formula  symmetry  theory  result  experiment
Pa₂Pt₄BeSi₃  P-4m2, #115  r²SCAN  CIE L* 79; a* -1; CIE 1976 b* coordinate 13; CIE 1976 a,b chroma 13  -
Ca2Pd3AuIn2  P3m1  r²SCAN  C11 132 GPa; C12 80.1 GPa; C13 51.6 GPa; C33 95.9 GPa; C44 29.1 GPa; C14 1.9 GPa  -
AgCuF3  P21/c  r2SCAN+U  formation energy from the elements -1.61 eV per atom  -
Li₃Ge₂Cl₇  Cmc2₁, #36  r²SCAN  valence-band separation E_v1 − E_v2 0.09 eV  -
La2Tc2Br  P63/mmc  r2SCAN+rVV10  mean net atomic charge of La from Bader analysis 1.36 e; mean net atomic charge of Tc from Bader analysis -0.94 e; mean net atomic charge of Br from Bader analysis -0.83 e  -
Y₃Si₅ON₉  Pbcm, #57  r2SCAN shifted to the HSE06 gap  long-wavelength limit of the optical refractive index n_∞ 2.10; ion-clamped dielectric constant 4.39; refractive index at 589 nm 2.14; long-wavelength birefringence 0.027; Δn at 589 nm 0.033; V-number 35  -
orthorhombic LaFeO₃  -  r2SCAN+U  modulus of rigidity 84.5 GPa; modulus of elasticity 219 GPa; Poisson's ratio σ 0.29; ρ 6.60 g/cc; K 174 GPa; elastic anisotropy (universal index) 0.09  Young's modulus 213 GPa (ceramic), density 6.63 g/cm³ (orthorhombic), bulk modulus 172 GPa (high-pressure diffraction)
Ni₄In  I4/m, #87  r²SCAN  ratio of absorption cross-section to particle volume for a small sphere suspended in water at wavelengths of 400 to 700 nm 21 μm²/μm³; ratio of absorption cross-section to particle volume for a small sphere suspended in water at wavelengths of 700 to 1350 nm 4.3 μm²/μm³  -
Sr₂Pd₄AgSb₃  P-4m2, #115  r²SCAN  Sb 5p electron count per atom (filled states) 3.8; occupied Sb 5p band centre relative to E_F -3.17 eV  -
LiYSeS  R3m  r²SCAN  calculated smallest direct gap 3.24 eV  -
MnBPO  Pmc2₁, #26  r²SCAN  EFG tensor eigenvalue V_zz for Mn 13.9 ×10²¹ V/m²; η_Q(Mn) 0.63; Mn quadrupolar coupling constant C_Q (absolute value) 111 MHz; max. NQR freq. (Mn) 31.3 MHz; EFG tensor eigenvalue V_zz for B 0.38 ×10²¹ V/m²; η_Q(B) 0.29  -
K₂Ge₃Cl₈  C2/m, #12  r2SCAN+rVV10  m_e*[010] 0.43 m_e; electron effective mass at 3° from the c axis 0.72 m_e; effective electron mass at 3° to the a* axis 2.0 m_e  -